DFT results

Formula  Symmetry  Case  Theory  Remark  Theoretical Eg [eV]  observed
LuLa4Sc3Si4  C2/m, no. 12  uniaxial [001] strain of -1%  WC  -  0.00  -
SnSi7C8  P3m1  -1.2% biaxial strain in the (0001) plane  HSEsol  -  1.47  -
CsCl-type LaIn  Pm-3m, no. 221  -  PBEsol  -  0.00  -
LiTaF6  R-3, no. 148  -  PBE  -  6.14  -
CsBiRe2O8  P-3m1, no. 164  (0001)-plane biaxial strain: +3%, cell clamped out of plane  LDA  -  0.00  -
CdHgZn2Se4  P3m1  +2% biaxial strain in the (0001) plane  r2SCAN  -  0.70  -
GeF2  Pnma, no. 62  (010)-plane biaxial strain: +3%, cell clamped out of plane  PBE0@PBE  -  5.96  -
BaPt5  P6/mmm, no. 191  -  LAK  -  0.00  -
MgSnN2  P3m1, no. 156  -  HSEsol  -  0.66  MgSnN2 (alloy, Fm-3m): band gap 2.3 eV
ordered Cd0.5Zn0.5Sc2O4  F-43m, no. 216  -  LDA  -  2.91  -
Ti4CN3  Cmmm, no. 65  (001)-plane biaxial strain: +2%, cell clamped out of plane  PBEsol  -  0.00  -
cubic PbTiO3  Pm-3m  -  PBEsol0  -  3.40  -
MgAlSe2I  P2/m, no. 10  +5.4% shear, axes [001] and [010]  PBE0@PBE  doubtful: the k-points may have missed a band edge, or a crossing of bands  2.66  -
Ga2AlAs3  P3m1, no. 156  -  AM05  -  0.50  -
Hf2ZrAl  Pmm2, no. 25  -  PBEsol  -  0.00  -
ordered Si0.5Sn0.5  Pmma, no. 51  -  r2SCAN  -  0.00  -
SnSiO4  C2221  -  PBEsol  -  2.91  -
AgMo3  R-3m, no. 166  -  PBEsol  -  0.00  -
IrBr3  -  nanosheet  r2SCAN  -  2.14  -
Ba2SrWO6  R-3, no. 148  uniaxial [0001] strain of +0.5%  HSE06  -  4.45  -
BiIn3O6  R3  -1.2% biaxial strain in the (11-20) plane  PW91  -  1.72  -
CuAlS2  P6_3/mmc, no. 194  -  HSE06  -  2.42  CuAlS2 (I-42d): band gap 3.4 eV
Fe2MnNi3B6  Amm2, no. 38  -  PBEsol  -  0.00  -
ordered Ga0.25Al0.75P0.25As0.75  Cm, no. 8  uniaxial [010] strain of +1.6%  PBE0@PBE  -  2.69  -